DFT results

r2SCAN meta-GGA run on Y4SbTe3 [Pm-3m, no. 221] finished: E_form = -1.52 eV/atom
r2SCAN meta-GGA run on BaPtGe [P213, no. 198] finished: flat-surface solar absorptance = 53 %, Q_LSP (−ε′/ε″) at 633 nm = 0.00, 633 nm reflectivity = 41 %, T_vis (daylight, 10 nm thick film) = 31 %, variation of reflectance R with polarisation at 633 nm = 0 points, average interband ε2 from 800 to 2500 nm = 20.5
Boltzmann equation in PET-MAD (on a structure that the potential relaxed and DFT didn't) run on LiCaBi [Pnma], temperature: 300 finished: phonon MFP at 50% of cumulative κL at room temperature from the Boltzmann transport equation with an MLIP = 36.9 nm
r2SCAN+rVV10 run on PdBrF [P3m1, no. 156] finished: magnetization M = 0.00 Bohr magnetons per atom
r2SCAN+rVV10 run on Sr2LaP2 [P-3m1] finished: E_form = -1.32 eV/atom
rev-vdW-DF2 run on tin(II) bromide iodide (SnIBr) [Pnma, no. 62] finished: magnetization M = 0.00 Bohr magnetons per atom
r2SCAN meta-GGA run on K3MgF5 [P4/mmm, no. 123] (remark: without LO-TO splitting) finished: highest phonon wavenumber at q = 0 (without LO–TO splitting) = 525 cm-1
r2SCAN+rVV10 run on BiSbTeSe2 [R3m] finished: volume per atom = 29.9 Å^3/atom
HSE06 hybrid DFT run on enargite (Cu3AsS4) finished: calculated min. direct gap = 1.34 eV, density = 4.41 g/cm3, signed distance to the hull of all other phases (positive above) = -37 meV atom⁻¹ [measured: smallest direct gap 1.44 eV (optical and photocurrent spectra), density 4.4 g/cm³ (enargite, mineral, specific gravity)]
r2SCAN meta-GGA run on Mg2Zn3Ge4As9 [C2, no. 5] finished: density = 4.77 g/cm3, signed distance to the hull of all other phases (positive above) = 53 meV atom⁻¹, energy of cohesion = 2.99 eV/atom, electronic DOS g(EF) = 0.23 per eV per atom
r2SCAN+rVV10 run on Cs4BaI6 [C2/m, no. 12] finished: static relative permittivity = 4.7
r2SCAN+rVV10 run on Rb2HfF6 [P-3m1] finished: E_form = -3.74 eV/atom
r2SCAN meta-GGA run on zirconium silicon telluride (ZrSiTe) [P4/nmm, no. 129] finished: phonon-limited resistivity along the most conductive direction at room temperature = 13.14 μΩ-cm, electrical resistivity anisotropy ratio (max/min) = 12.77, electrical resistivity due to phonon scattering at 77 K, calculated with Ziman's formula and the r2SCAN functional = 2.03 μΩ-cm, temperature coefficient of the phonon-limited resistivity at room temperature in r2SCAN = 0.394 % per K, Drude relaxation time at room temperature (r2SCAN) = 21.1 fs, plasma energy ħω_p (r2SCAN) = 3.50 eV
HSE06+D3 run on In3SeCl7 [P3m1, no. 156] finished: volume per atom = 25.9 Å^3/atom
HSE06 hybrid DFT run on HfNF [R-3m] finished: calculated min. direct gap = 3.64 eV
evGW0 run on Zn3In2O6 [R3m, no. 160] finished: calculated band gap Eg = 2.81 eV [measured: Zn3In2O6 (lamellar, wurtzite-type ZnO slabs interspersed with InO3 lamella, R-3m): band gap 2.6 eV]
r2SCAN meta-GGA run on Y2Re2C3 [C2/m] finished: volume per atom = 14.3 Å^3/atom
DFT (PBE) run on YBeSi [P63/mmc] finished: density = 4.00 g/cm3, signed distance to the hull of all other phases (positive above) = -70 meV atom⁻¹, energy of cohesion = 4.83 eV/atom, electronic DOS g(EF) = 0.44 per eV per atom
r2SCAN+rVV10 run on SrP3 [C2/m, no. 12] finished: density = 3.42 g/cm3, signed distance to the hull of all other phases (positive above) = -40 meV atom⁻¹, energy of cohesion = 3.94 eV/atom
optB86b-vdW run on zirconium(I) chloride (ZrCl) [R-3m, no. 166] finished: volume per atom = 22.4 Å^3/atom [measured: volume 22.37 Å³/atom (diffraction)]
r2SCAN meta-GGA run on LaOsSi3 [I4mm, no. 107] finished: density = 7.48 g/cm3, signed distance to the hull of all other phases (positive above) = 2 meV atom⁻¹, energy of cohesion = 5.86 eV/atom, electronic DOS g(EF) = 0.37 per eV per atom
r2SCAN+rVV10 run on BaAg2Au2Sb2 [R-3m, no. 166] finished: density = 9.78 g/cm3, energy of cohesion = 3.45 eV/atom, electronic DOS g(EF) = 0.165 per eV per atom
r2SCAN+rVV10 run on hafnium tritelluride (HfTe3) [P21/m, no. 11] finished: density = 8.00 g/cm3, signed distance to the hull of all other phases (positive above) = 13 meV atom⁻¹, energy of cohesion = 4.28 eV/atom, electronic DOS g(EF) = 0.30 per eV per atom
r2SCAN meta-GGA run on LiZn2Al [P-3m1, no. 164] finished: phonon-limited resistivity along the most conductive direction at room temperature = 6.92 μΩ-cm, electrical resistivity anisotropy ratio (max/min) = 1.85, electrical resistivity due to phonon scattering at 77 K, calculated with Ziman's formula and the r2SCAN functional = 1.37 μΩ-cm, temperature coefficient of the phonon-limited resistivity at room temperature in r2SCAN = 0.37 % per K, Drude relaxation time at room temperature (r2SCAN) = 9.9 fs, plasma energy ħω_p (r2SCAN) = 7.78 eV